Calculated properties

crystal  space group  case  method  result  expt.
Li₂NbO₆Ta  No. 148  -3.6% axial strain along [0001] at fixed cross-section  GGA-PBEsol  mean electron mass 0.63 electron masses  -
phi-AgIn₂  -  -0.8% biaxial strain parallel to (001)  PET-OMAD-S (machine-learned potential)  volume 21.6 Å³ per atom  unstrained AgIn2 (I4/mcm): volume 22.17 Å³/atom (diffraction)
As₃Cs₅Sr₂  No. 139  -0.75% biaxial strain parallel to (100)  HSE06@PBE  calculated band gap 0.73 eV  -
ordered Hg₀.₅Zn₀.₅S  No. 156  at p = 6 GPa  LDA  lattice constant a 3.794 Å; lattice constant c 32.24 Å; density 6.819 g/cm³; mean distance to the nearest neighbour 2.314 Å; shortest distance from Zn to its first shell of neighbours 2.234 Å; longest distance from Zn to its first shell of neighbours 2.294 Å  -
CaWO4  I41/a  -3% biaxial strain in the (001) plane, other dimensions held  GGA-PBE  mean in-plane stress, positive in tension -6.934 GPa  -
quartz-type germanium(IV) oxide  -  -  rigid-ion Morse (force field)  volume 16.6 Å³ per atom  volume 13.53 Å³/atom (diffraction)
ZrSnO4  Cmmm  -  HSEsol  calculated band gap 3.65 eV  -
Au₂CuIn₃Sn₆  No. 156  +1.6% biaxial strain parallel to (0001)  GGA-PBEsol  strain normal to the (0001) plane -1.359 %  -